Calculated properties

[HSE06] orthorhombic GeS2 [Fdd2]: calculated smallest direct gap = 3.61 eV
[r²SCAN] Ag2Mg2O3 [No. 166], face: (0 0 1): contribution of {001} to the surface area of the equilibrium crystal shape (ECS) = 2 %
[r²SCAN] Zr2Rh2N [No. 164]: crystallographic density Dx = 8.76 g/cm³, energy above the convex hull of competing phases = 350 meV atom⁻¹, cohesive energy (E_coh) = 6.34 eV atom⁻¹, N(EF) = 0.50 per eV per atom
[r²SCAN] YIn(CN2)2 [Pbcn]: formation energy = -0.57 eV atom⁻¹
[r2SCAN+rVV10] BiSc2TaO8 [No. 44]: total magnetic moment per atom = 0.00 Bohr magnetons per atom
[r²SCAN] Bi2ZrO5(011) surface [No. 62]: surface energy σ = 0.50 J/m^2
[r²SCAN] Rh4InSn3 [No. 146]: atomic volume = 17.1 Å^3/atom
[r²SCAN] SnIr8Si13S11 [No. 1]: modulus of rigidity (G) = 90 GPa, Young's modulus (Y) = 224 GPa
[HSE06] CuTaO3 [R-3]: calculated E_gap = 3.25 eV; vs expt.: CuTaO3 (R-3c): band gap = 2.23 eV (powder, diffuse reflectance)
[r²SCAN] La3ScNi4 [No. 25]: mean specific surface energy of the Wulff polyhedron = 0.84 J/m^2, proportion of the equilibrium particle surface occupied by the dominant facet type = 38 %, flatness of the minimum-surface-energy crystal shape = 1.58, elongation of the equilibrium crystal shape = 1.07, sphericity of the equilibrium crystal shape = 0.89, E_f of a 5 nm nanoparticle = -0.128 eV atom⁻¹
[r2SCAN+rVV10] BaHf2SnS6(010) surface [No. 26]: surface energy σ = 0.22 J/m^2
[r²SCAN] ReIrSi2 [No. 4]: calculated E_gap = 0.00 eV
[DD-RSH-CAM with spin-orbit coupling] Sr2HfSiO6 [No. 225]: calculated Eg^dir − Eg (DD-RSH-CAM) = 0.00 eV
[r²SCAN] Lu4Ge3 [I-43d], (310) surface: surface energy σ = 1.45 J/m^2
[HSE06] NaBaH3 [Pnma]: calculated E_gap = 3.55 eV
[HSEsol] Ba24In15SbP32 [No. 1]: calculated E_gap = 1.24 eV